First-principles data

With PET-OMat-S (machine-learned potential), we obtain for Ga3CoMn2 [P4/mmm, tetragonal] a C44 of 81.98 GPa, a Γ-point frequency of the computational cell's topmost phonon branch of 251.0 1/cm, a Poisson's ratio νH in the Hill approximation of 0.264, a speed of sound (longitudinal, polycrystalline) of 5.057 km/s, an aggregate shear-wave velocity VS of 2.863 km/s and a Debye temperature ΘD from the average sound velocity of 403.3 K.

Calculations on ZnSe [P63mc] (-2.4% uniaxial strain along [11-20]) with PBEsol yield a mean atomic volume of 22.1 A^3/atom. When unstrained ZnSe (F-43m) is measured, the volume is 22.55 Å³/atom (diffraction).